Crystal	Space group	System	Functional	Result	lab value
wurtzite InP	P63mc	-	r2SCAN with spin-orbit coupling	r2SCAN Rashba coefficient α$_R$ at the valence band maximum 0.00 eV Å; valley splitting energy at the top of the valence band with the r2SCAN meta-GGA 0.000 meV	-
orthorhombic BaSn$_2$S$_5$	Pccn	-	HSE06	calculated min. direct gap 2.56 eV	-
hexagonal Hf$_2$Mo$_3$Ge	P6$_3$/mmc	-	r²SCAN	formation energy per atom -0.30 eV per atom	-
rhombohedral YbCrN$_2$	R-3m	-	PET-OMat, Reuss's bound at 300 K (on a structure that the potential relaxed and DFT didn't)	bulk modulus in the Reuss approximation at 300 K computed with a machine-learned force field 204 GPa	-
orthorhombic BiRhO$_3$	Pnma	-	r²SCAN	formation energy per atom -1.07 eV per atom	-
cubic LaMgRh$_2$	Fm-3m	-	a learned potential, at 300 K with vibrations, on a structure that the potential relaxed and DFT didn't	mean atomic volume at T = 300 K from a machine-learned force field with lattice vibrations 18.90 Å³/atom	-
tetragonal CdSiSe$_2$S	P4$_2$/mnm	-	r²SCAN	V/N 28.6 Å³/atom	-
melilite-type strontium zinc silicate	-	-	r²SCAN	electronic contribution to the dielectric constant from r2SCAN 2.84	-
matlockite (lead fluorochloride)	-	-	optB86b-vdW	formation energy per atom -1.97 eV per atom	formation enthalpy = -534.7 kJ/mol (298 K)
Li3NbO4	Cmcm	-	r²SCAN	ρ 3.15 g cm⁻³; energy above the lowest-energy combination of other phases 40 meV atom⁻¹; cohesive energy 5.40 eV per atom	-
orthorhombic LaNi$_2$Rh$_2$Ge	Cmmm	-	r²SCAN	V/N 15.8 Å³/atom	-
monoclinic YCI	C2/m	-	GGA-PBEsol	V/N 24.2 Å³/atom	volume = 24.03 Å³/atom (diffraction)
tetragonal AlB$_5$P$_6$O$_{24}$	P-4	-	r2SCAN+rVV10	formation energy per atom -2.53 eV per atom	-
SnGeO3	R-3	start: r²SCAN	GW (G₀W₀@r2SCAN)	calculated band-gap energy 3.49 eV	-
tetradymite-type Bi$_2$TeSe$_2$	-	-	rev-vdW-DF2	formation energy per atom -0.30 eV per atom	formation enthalpy = -128 kJ/mol
tetragonal calcium diazenide (CaN$_2$)	I4/mmm	-	GGA-PBEsol	ω$_{ln}$ 26.3 meV; London magnetic penetration depth of the defect-free crystal 42 nm; ξ$_0$ (clean limit) 671 nm; relative width of the superconducting gap distribution on the Fermi surface 65 %; λ⟨ω²⟩ 683 meV²	-